First-principles data

We ran PBEsol on Al5CuMoW in P4/mmm, tetragonal (remark: doubtful) and found that its ab-plane electron-phonon resistivity at 300 K is 31.72 μΩ-cm, its phonon-limited electrical resistivity ρ_c at 300 K is 16.32 μΩ-cm, its EPC constant λ is 0.115 and its electronic mean free path at T = 300 K is 28.06 nm.

We ran PBEsol on CNTi2 in P4/nmm, tetragonal ((2+2) SL) and found that its ab-plane electron-phonon resistivity at 300 K is 12.73 μΩ-cm, its phonon-limited electrical resistivity ρ_c at 300 K is 25.40 μΩ-cm, its EPC constant λ is 0.389 and its electronic mean free path at T = 300 K is 8.415 nm.

When TiW2 in P-3m1 is calculated with PBEsol, the ab-plane electron-phonon resistivity at 300 K is 14.03 μΩ-cm, the phonon-limited electrical resistivity ρ_c at 300 K is 15.25 μΩ-cm, the EPC constant λ is 0.463 and the electronic mean free path at T = 300 K is 5.492 nm.

Measurements on unstrained AsSc (Fm-3m) find a resistivity of 219 μΩ cm (powder, 300 K, four-lead). We ran r2SCAN on rock-salt AsSc in Fm-3m, cubic (-1% (001) biaxial strain) and found that its ab-plane electron-phonon resistivity at 300 K is 15.69 μΩ-cm, its phonon-limited electrical resistivity ρ_c at 300 K is 17.07 μΩ-cm, its EPC constant λ is 0.100 and its electronic mean free path at T = 300 K is 32.15 nm.